GGA-PBEsol predicts that Ta3S2O2 (Pm) has a ΔH_f of -1.50 eV per atom. GGA-PBEsol gives the (100) surface plane of YScO3 (#12) (5.8 Å slab) a surface formation energy of 0.81 J m⁻². GGA-PBE predicts that the (010) surface of Ta2NbCN2 (Amm2) (9.2 Å film) has a mean NN distance of 2.057 Å, a height difference between the highest and lowest nuclei in the film of 8.306 Å and a shortest interatomic distance d_min of 1.969 Å. GGA-PBEsol gives a substitutional boron impurity at the germanium site (BGe) in quartz-type GeO2 (1 out of 9) a substitution energy of 0.67 eV. GGA-PBE predicts that the (010) surface of NbW (Cmme) (9.2 Å film) has an electronic DOS in a window of about ±0.2 eV centered on the Fermi energy of 0.931 states/eV per atom. In the lab, GaP (F-43m) shows a band gap of 2.3 eV (p-type). HSE06@PBE predicts that the (110) surface of zinc-blende GaP (F-43m) (3.8 Å film) has a calculated band gap of 2.57 eV. Experiment gives bulk TiZrO4 (alloy, Pbcn) a band gap of 3.65 eV (diffuse reflectance at room temperature). GGA-PBEsol predicts that the (001) surface plane of TiZrO4 (#4) (15.2 Å slab) has a calculated band gap of 2.64 eV. revPBE predicts that the neutral oxygen vacancy (VO) (site 2 of 3) in Si2GeO6 (#5) (relative to the pure elements, supercell of 36 atoms) (remark: doubtful: it includes the strain energy of another functional's geometry) has a formation energy of 4.88 eV. DFT-LDA predicts that a 2D sheet of SnSb2Te4 (#166) (1-layer slab) has an IP of 5.02 eV. r²SCAN gives the (10-10) surface plane of Al2NP (#166) (5.5 Å slab) a work function of 4.72 eV. PBE0@PBE gives the (11-20) surface plane of hexagonal diamond Si (H-terminated 15.3 Å slab) an E_vac − E_CBM of 3.08 eV. GGA-PBE predicts that a substitutional gold impurity at the palladium site (AuPd) in PdPt3Si2 (#21) (1 out of 4) has a substitution energy of 1.26 eV. In the lab, SiO2 (amorphous) shows an ionisation energy of 9.4 eV. GGA-PBEsol gives the (0001) surface plane of low quartz (SiO2) (5.5 Å slab) an IP of 8.29 eV. GGA-PBEsol gives the (11-20) surface plane of Si2CGe (#186) (3.4 Å slab) a surface formation energy of 0.50 J m⁻². Measurements on undoped SnS2 (hexagonal, P-3m1) find a band gap of 2.3 eV. rev-vdW-DF2 predicts that a neutral sulfur antisite on the tin site (SSn) in 2H-SnS2 (#164) (biaxial ε_∥ = +1% on (0001), 27 atoms/cell) has a calculated widest DOS gap near the Fermi level E_F of 1.111 eV and a calculated electronic gap between occupied and empty levels of 1.111 eV. GGA-PBEsol predicts that the (010) surface plane of Zn2CdMgTe4 (#8) (4.4 Å slab) has a mean NN distance of 2.609 Å, a height difference between the highest and lowest nuclei in the film of 2.896 Å and a shortest interatomic distance d_min of 2.553 Å.